Simulation summary

compound & space group & system & functional & remark & result & observed \\
\hline
bixbyite lanthanum oxide & - & +0.8% biaxial strain in the (111) plane & DFT-r2SCAN & - & static dielectric constant ε0 17.7 & La2O3 (Ia-3): static permittivity 17 (film, electrical measurement) \\
Ru2IrPdSi8 & R3m & at 6 GPa & DFT-PBEsol & - & V/N 14.6 Å3/atom & - \\
monoclinic ordered Ga0.8Al0.2P & #8 & - & SevenNet-0 (machine-learned potential) & - & bulk modulus K 73 GPa & - \\
monoclinic MgCuO2 & #8 & - & DFT-r2SCAN & doubtful: it includes the strain energy of another functional's geometry & E_f -1.69 eV/atom & - \\
MgGe2SnSe5 & P3m1 & - & DFT (LDA) & - & E_f -0.43 eV/atom & - \\
tetragonal Cs2CuInBr6 & #123 & - & SevenNet-l3i5 (machine-learned potential) & - & E_f -1.17 eV/atom & - \\
trigonal WMo2 & #164 & +2.4% biaxial strain in the (0001) plane & AM05 & - & computed band-gap energy 0.00 eV & - \\
orthorhombic InAlSbAs & #25 & - & DFT-PBE & - & θD^el 253.5 K & - \\
BN & F-43m & - & rev-vdW-DF2 & - & G_Hill 379.6 GPa; isotropic Young's modulus in the Voigt–Reuss–Hill (VRH) scheme 849.0 GPa; C11 774.9 GPa; C12 168.4 GPa; C44 441.1 GPa & shear modulus 405 GPa (cubic, polycrystal, 298 K, binderless sintered, grain size 2-12 um), Young's modulus 850 GPa (cubic, ceramic, 298 K), C11 820 GPa (cubic, 298 K), C12 190 GPa (cubic, 298 K), C44 480 GPa \\
zinc-blende GaSb & F-43m & - & PW91 & - & empirical Vickers hardness estimate 4.389 GPa; longitudinal sound speed in the polycrystalline material 3.998 km s⁻¹; speed of sound (shear waves, polycrystal) 2.335 km s⁻¹; θD^el 248.6 K & hardness 450 kgf/mm² (zincblende), longitudinal speed of sound 4.26 km/s (298 K), transverse speed of sound 2.52 km/s, Debye temperature 266 K \\
monoclinic Fe3CoS2Se2 & #6 & -3% uniaxial strain along [100] & DFT (LDA) & - & electronic density of states near the Fermi level (within about 0.2 eV) 0.780 states/eV per atom & - \\
orthorhombic ordered Hf0.75Zr0.25O2 & #38 & -0.8% biaxial strain in the (100) plane & DFT-PBEsol & - & V/N 10.8 Å3/atom & - \\
rhombohedral alumina (Al2O3) & #160 & +1.2% uniaxial strain along [0001] & PBE+D4 & - & computed minimum direct band gap 4.142 eV & unstrained Al2O3 (corundum (alpha), R-3c): optical gap 8.8 eV (300 K, optical spectroscopy) \\
tetragonal ordered Hf0.5Zr0.5O2 & #115 & +1% biaxial strain in the (001) plane & GW (G0W0 from LDA) & - & computed band-gap energy 5.89 eV & - \\
zinc-blende Si0.5Ge0.5 & #216 & - & DFT-PBEsol & - & E_f 0.02 eV/atom & - \\
rhombohedral Fe23B3C3 & #160 & - & DFT-PBE & - & maximum site-projected spin moment 2.750 Bohr magnetons & - \\
tetragonal LaVO4 & I41/amd & +2% biaxial strain in the (100) plane & DFT (LDA) & - & electron band mass 1.07 mₑ & - \\
cubic LiCaBr3 & #221 & - & DFT (LDA) & - & computed band-gap energy 2.83 eV & - \\
Zr2SiGe & Pmmm & on the lattice of Ti2SiGe & DFT-PBEsol & - & average nearest-neighbor distance 2.615 angstrom; average Zr-site bond length (12 nearest neighbors) 2.774 angstrom & - \\
cubic HfSc3N4 & #221 & +1.5% uniaxial strain along [001] & MACE-MPA-0 (machine-learned potential) & without LO-TO splitting & top zone-centre optical mode 504 cm^-1 & - \\
orthorhombic Ca3Mn2O7 & #63 & - & DFT (LDA) & doubtful: the gap is so narrow that the bands may be inverted & hole effective mass (harmonic mean over directions) 2.111 mₑ & - \\
cubic LaPbAlHfO6 & #216 & - & LAK & - & computed band-gap energy 3.97 eV & - \\
trigonal SnSeTe & #156 & - & PBE+D3(BJ) & - & V/N 27.4 Å3/atom & - \\
In2SeS & - & sheet, +4% uniaxial strain in its plane, at right angles to a shortest lattice vector, other dimensions held & PBEsol+D3 & - & electron band mass 0.19 mₑ & - \\